Computed values

Crystal & Space group & Method & Remark & Heat of formation [eV/atom] & observed \\
\hline
IrPtCu & P3m1, no. 156 & DFT-r2SCAN & doubtful: it includes the strain energy of another functional's geometry & 0.04 & - \\
InGaAl2O6 & R3, no. 146 & DFT-PBE & doubtful: it includes the strain energy of another functional's geometry & -2.27 & - \\
EuGe2Si4C8 & Imm2, no. 44 & PBE+U & - & 0.35 & - \\
MgZnI4 & P2/m & PBE+D3(BJ) & - & -1.06 & - \\
TaWMo2S8 & P-6m2, no. 187 & PBE+D3(BJ) & - & -1.03 & - \\
NaAg7O4 & R-3m, no. 166 & DFT-r2SCAN & - & -0.34 & - \\
LaYAl2O6 & P-3m1 & DFT-r2SCAN & - & -3.47 & - \\
Cd3SSe2 & Immm & DFT-r2SCAN & - & -0.68 & - \\
LiScV2O7 & C2 & PBE+U & - & -2.78 & - \\
HfSi2 (hafnium disilicide) & Fm-3m, no. 225 & DFT (LDA) & - & 0.20 & - \\
InGaNSb & P222_1, no. 17 & MACE-MPA-0 (machine-learned potential) & doubtful: it relaxed to a cell whose proportions differ from the given one's by over 8% & 0.09 & - \\
Ag5AuSn2 & Pmm2 & PET-OMat-S (machine-learned potential) & - & -0.05 & - \\
ordered Mg0.25Zn0.75Se & P3m1, no. 156 & WC & doubtful: it includes the strain energy of another functional's geometry & -0.75 & - \\
W2MoReS8 & Pm & optB88-vdW & doubtful: it includes the strain energy of another functional's geometry & -0.79 & - \\
Pt2Ni2GeSi3 & Pm, no. 6 & DFT-PBEsol & - & -0.60 & - \\
Li2PbZrSe4 & Pmm2, no. 25 & PET-OMat-S (machine-learned potential) & - & -1.06 & - \\
Sn2S2SeTe & P3m1 & DFT (LDA) & doubtful: it includes the strain energy of another functional's geometry & -0.31 & - \\
AgInSe2 (silver indium diselenide) & I4_1/amd, no. 141 & PET-MAD-S 1.6 (machine-learned potential) & - & -0.44 & AgInSe2 (I-42d): formation enthalpy -241.8 kJ/mol \\
NaLiPdH4 & I-4m2, no. 119 & DFT (LDA) & doubtful: it includes the strain energy of another functional's geometry & -0.36 & - \\
Sn2Ge2TeO & P4mm, no. 99 & DFT-PBEsol & doubtful: it includes the strain energy of another functional's geometry & -0.07 & - \\
ordered WS1.5Te0.5 & P3m1, no. 156 & DFT (LDA) & doubtful: it includes the strain energy of another functional's geometry & -0.75 & - \\
RhCo3 & Cmmm, no. 65 & DFT-PBE & - & 0.05 & - \\
AgPbSn & Fmmm, no. 69 & DFT-PBE & doubtful: it includes the strain energy of another functional's geometry & 0.02 & - \\
KLaRu2S6 & P4/mmm & MACE-MPA-0 (machine-learned potential) & - & -0.76 & - \\
RuNiSi4 & R-3m, no. 166 & DFT-r2SCAN & - & -0.33 & - \\
wurtzite gallium(III) antimonide & - & PET-OMat-S (machine-learned potential) & - & -0.14 & GaSb (F-43m): formation enthalpy -41.9 kJ/mol, or -0.217 eV per atom \\
Zn2MnGe2 & Imm2, no. 44 & WC & doubtful: it includes the strain energy of another functional's geometry & 0.21 & - \\
BiSe (bismuth monoselenide) & P2_1/c, no. 14 & vdW-DF-C09 & - & -0.21 & BiSe (P-3m1): formation enthalpy -48.1 kJ/mol (298.15 K, direct synthesis calorimetry) \\
InGa2P3 & P3m1 & DFT-PBEsol & - & -0.31 & - \\
GaSbSe2Te & R3m & r²SCAN+rVV10 & doubtful: it includes the strain energy of another functional's geometry & -0.26 & - \\
Ag3AuCu2Sn2 & Pm, no. 6 & DFT-PBEsol & - & -0.01 & - \\
Zn3S2Se & C222 & PBE+D4 & - & -0.67 & - \\